Simulation summary

crystal  symmetry  case  theory  remark  result  measured
diiron trioxide  R-3c  -  r2SCAN meta-GGA  doubtful: two programs disagree under PBEsol  average volume per atom 8.6 Å3/atom  volume = 10.04 Å³/atom (diffraction)
In4N2PSb  P3m1  -  PET-OMat-S (machine-learned potential)  -  second-order elastic constant C44 17.41 GPa; polycrystalline Poisson's ratio ν (Hill average) 0.355; polycrystalline longitudinal sound velocity 3.881 km s⁻¹; v_t (polycrystal) 1.841 km s⁻¹; Debye temperature from elastic wave velocities 217.8 K  -
In2AlGaAs2Sb2  Pm  -  PET-OMat-S (machine-learned potential)  -  min. optical phonon freq. at Γ (imag. as negative) 43.69 cm-1  -
TiNH  F-43m  +1.5% shear, axes [001] and [110]  HSE03  -  min. optical phonon freq. at Γ (imag. as negative) 176.4 cm-1  -
Hf2CrN3  Immm  -  MACE-MPA-0 (machine-learned potential)  -  bulk modulus B 217 GPa  -
ruthenium monosilicide  Cmcm  -  r2SCAN meta-GGA  -  ρ_calc 7.293 g/cc; average nearest-neighbor distance ⟨d_NN⟩ 2.356 Å; unit-cell parameter a 3.079 Å; unit-cell parameter b 9.209 Å; length of lattice vector c 4.148 Å; average Ru-site bond length (5 nearest neighbors) 2.433 Å  RuSi (cubic, T^4, P213): density = 8.3 g/cm³
In2Al2PSb2As  C2  -  GGA-PBEsol  -  calculated E_gap 0.76 eV  -
Nb2Zr4B3C  C2  -  HSE06 hybrid DFT  -  average volume per atom 15.5 Å3/atom  -
Ca2PdH4  I4/mmm  -  r2SCAN0  -  calculated E_gap 1.42 eV  -
La3SnP4  Pm-3m  -  PET-OMAD-S (machine-learned potential)  -  average volume per atom 26.0 Å3/atom  -
Ge2C  I-4m2  -  HISS  -  min. optical phonon freq. at Γ (imag. as negative) 112.5 cm-1  -
LaMoN3  Cmcm  -  r2SCAN meta-GGA  without LO-TO splitting  highest optical phonon frequency at Γ 933 cm-1  -